Calculated properties

MACE-MPA-0 (machine-learned potential) predicts that Hf3Si3N8 (space group C2) has a bulk elastic modulus of 167 GPa.
MEAM (force field) predicts that L10 NiCo has a bulk elastic modulus of 207 GPa.
PET-OMat-S (machine-learned potential) gives Fe9Pt2Co (space group P4/mmm) a bulk elastic modulus of 166 GPa.
Measurements on CdSe (wurtzite, P63mc) find a bulk modulus of 53 GPa. DFT-LDA predicts that sphalerite-type CdSe has a bulk elastic modulus of 58 GPa.